Calculated properties

Sm2C2Te in C2/c | DFT (r2SCAN) | mean atomic volume 21.6 Å^3/atom
Tl3(CO3)F in P2_1 | r²SCAN+rVV10 | mean atomic volume 17.3 Å^3/atom; vs expt.: Tl3(CO3)F (P21/m): volume = 18.27 Å³/atom (diffraction)
LiSb3O8 in P21/c | DFT (r2SCAN) | mean atomic volume 11.3 Å^3/atom; vs expt.: volume = 11.20 Å³/atom (diffraction)
Y17CrZr6O36 in P1 | DFT (r2SCAN) | mean atomic volume 14.3 Å^3/atom
BaSm2CoO5 in Immm | r²SCAN+U | mean atomic volume 14.6 Å^3/atom; vs expt.: volume = 14.54 Å³/atom (diffraction)
LiTeBr4 in Cccm | r²SCAN+rVV10 | mean atomic volume 29.1 Å^3/atom
TiTaN in P-3m1 | DFT (r2SCAN) | mean atomic volume 12.8 Å^3/atom
Y3SiS2 in Immm | r²SCAN+rVV10 | mean atomic volume 22.4 Å^3/atom
Pb3TiO5 in P2_1/m | hybrid DFT (HSE06) | mean atomic volume 17.0 Å^3/atom
K3AuI6 in P2_1/c | r²SCAN+rVV10 | mean atomic volume 40.3 Å^3/atom
VSe5 in P-1 | r²SCAN+rVV10 | mean atomic volume 24.5 Å^3/atom
Pb4Hf3TiO12 in Pm | DFT (r2SCAN) | mean atomic volume 13.9 Å^3/atom
Fe5Ga2Si in P4/mmm | DFT (r2SCAN) | mean atomic volume 12.1 Å^3/atom
Hf16Ti16BC31 in P4/mmm, no spin | DFT (r2SCAN) | mean atomic volume 11.4 Å^3/atom
Zr3Ta2Ga3 in P6_3/mcm | DFT (r2SCAN) | mean atomic volume 18.8 Å^3/atom
Mg2GaSbO6 in R3 | DFT (r2SCAN) | mean atomic volume 10.5 Å^3/atom
Pr2GeP in P2_1/c | hybrid DFT (HSE06) | mean atomic volume 28.1 Å^3/atom
MgScAlO4 in R3m | hybrid DFT (HSE06) | mean atomic volume 10.7 Å^3/atom
SmGa2 in P6/mmm | DFT-PBEsol | mean atomic volume 21.0 Å^3/atom; vs expt.: volume = 21.66 Å³/atom (diffraction)
SrBe3O4 in P-62c | DFT (r2SCAN) | mean atomic volume 10.2 Å^3/atom; vs expt.: volume = 10.21 Å³/atom (diffraction)
BaLaO in P4/nmm | DFT (r2SCAN) | mean atomic volume 39.0 Å^3/atom
Mg2SnGeP4 in I-4 | DFT (r2SCAN) | mean atomic volume 23.5 Å^3/atom
Ta2NbC2 in C2/c | DFT (r2SCAN) | mean atomic volume 12.9 Å^3/atom
Fe17Ni12 in I-43m | DFT (r2SCAN) | mean atomic volume 11.5 Å^3/atom
ordered K0.5Li0.5Te in C2 | r²SCAN+rVV10 | mean atomic volume 31.3 Å^3/atom
monoclinic β-MoO3 | r²SCAN+U | mean atomic volume 13.2 Å^3/atom; vs expt.: MoO3 (Pnma): volume = 12.68 Å³/atom (293 K, diffraction)
Sr2MnZrO6 in Fm-3m | hybrid DFT (HSE06) | mean atomic volume 12.3 Å^3/atom
Co16ZnSi15 in Fm-3m | DFT (r2SCAN) | mean atomic volume 10.5 Å^3/atom
CdAs2O6 in P-31m | r²SCAN+rVV10 | mean atomic volume 11.0 Å^3/atom; vs expt.: volume = 10.91 Å³/atom (293 K, diffraction)
Sr8Hg8OS15 in P1 | HSEsol | mean atomic volume 28.8 Å^3/atom
ZrTi2O6 in P42/mnm | DFT (r2SCAN) | mean atomic volume 11.2 Å^3/atom
ZnGaPS in R3m | HSE06+D3 | mean atomic volume 19.9 Å^3/atom